Computed values

At the r²SCAN level, Cd2Zn3Ga3 (R32) shows a cell parameter a of 7.234 Å, a lattice constant c of 9.460 Å, a crystallographic density Dx of 7.322 g/cc, an average distance from each atom to its closest neighbor of 2.690 Å, a shortest Ga–neighbor distance in the first coordination shell of 2.620 Å and a d_max from Ga to its first coordination shell of 3.347 Å.
According to HSE, elpasolite Cs2NaScCl6 ((001)-plane biaxial strain: +2%, cell clamped out of plane) has a me* of 2.91 mₑ.
According to r²SCAN, Y4NO3 (Pm-3m) has a theoretical bandgap energy of 0.0 eV.
At the PET-OMat-S (machine-learned potential) level, Cd2HgS2Te (Cm) shows a K0 of 44 GPa.
At the HSE level, Y2MnNi4As3 (P-4m2) (same cell size and shape as Y2MnNi4P3) shows an electronic density of states near the Fermi level (within about 0.2 eV) of 0.326 states/eV per atom, an electron spin polarization in an energy window around EF of 1.06 % and a maximum local spin moment of 3.825 Bohr magnetons.
At the SCAN level, Ba2Mn2O5 (P4/mmm) (remark: not the ground state; doubtful: it includes the strain energy of another functional's geometry) shows a formation energy from the elements of -2.6 eV per atom.
According to GLLB-SC, CaMg5Se6 (C2/m) ((100) biaxial strain, ε = +0.8%) has a harmonic mean of the directional hole effective masses of 0.483 mₑ.
At the MACE-MPA-0 (machine-learned potential) level, RbTe (Pbam) (+0.8% [100] uniaxial strain) shows a volume per atom of 43 Å^3/atom.
At the WC level, ordered GaP0.25As0.75 (Amm2) shows a formation energy from the elements of -0.3 eV per atom.
At the DFT-LDA level, FeCoPd6 (P4/mmm) (at 2.5 gigapascals) shows an electronic density of states near the Fermi level (within about 0.2 eV) of 1.426 states/eV per atom, an electron spin polarization in an energy window around EF of -59.58 % and a maximum local spin moment of 3.125 Bohr magnetons.
According to SCAN, half-Heusler TiNiGe (+2.4% uniaxial deformation along [111], cell otherwise fixed) has a harmonic mean of the directional hole effective masses of 0.799 mₑ, a strain energy of 7.425 meV atom⁻¹ and a uniaxial stress (tension positive) of 6.749 GPa.
Measurements on BaSi2 (Pnma) find a smallest direct gap of 1.39 eV (film, 500 nm, 295 K, direct absorption edge from photocurrent spectrum). At the HSE03 level, BaSi2 (P4332) shows a theoretical Eg (direct) of 0.253 eV.
At the MEAM (force field) level, MnCo7 (Fm-3m) (at 6 gigapascals) shows a volume per atom of 11 Å^3/atom.
According to GAM, WHfSi3C5 (P3m1) has an electronic density of states near the Fermi level (within about 0.2 eV) of 0.327 states/eV per atom.
At the GGA-PBEsol level, Mn3Pd11 (C2/m) (same cell size and shape as Mn3Au11) shows a net magnetic moment μ of 1.1 μB per atom.
At the WC level, Ca4Sn2S3O5 (Pm) ((001) biaxial strain, ε = +0.5%) (remark: doubtful) shows a harmonic mean of the directional hole effective masses of 0.768 mₑ.
According to HISS, ReFeRhGe (F-43m) (remark: doubtful: the cell is unstable against strain in DFT) has a K0 of 218 GPa.
At the GLLB-SC level, Sr2Ca2SiGe (Imma) (+1.5% biaxial strain in the (001) plane) shows a harmonic mean of the directional hole effective masses of 0.665 mₑ.
According to r2SCAN+rVV10, Al3In4N4P3 (Imm2) has an electronic density of states near the Fermi level (within about 0.4 eV) of 0.057 states/eV per atom.
At the HSE level, ordered Sn1.5Ge3.5Pb (Cm) shows a theoretical bandgap energy of 0.0 eV.
According to MACE-MPA-0 (machine-learned potential), UV2 (P6/mmm) (remark: doubtful: it relaxed to a cell whose proportions differ from the given one's by over 8%) has a volume per atom of 16 Å^3/atom.
At the MACE-MPA-0 (machine-learned potential) level, Ti4Mn3Ru (Pmmm) (remark: without LO-TO splitting) shows a top zone-centre optical mode of 272 cm-1.
According to GGA-PBEsol, Pt5NiAu4 (P4/mmm) has a net magnetic moment μ of 0.1 μB per atom.
At the GGA-PBEsol level, InBiSe2 (Cm) shows a formation energy from the elements of -0.4 eV per atom.